First-principles data

## rhombohedral Cu<sub>2</sub>SnWO<sub>6</sub> (copper tin tungsten oxide) (R-3)
LAK results
formation energy per atom: -1.7 eV per atom

## hexagonal beryllium (P6<sub>3</sub>/mmc), +0.8% biaxial strain in the (0001) plane
PET-MAD-S 1.6 (machine-learned potential) results
atomic volume: 8 Å³/atom
observed: unstrained Be (P63/mmc): volume 8.11 Å³/atom (diffraction)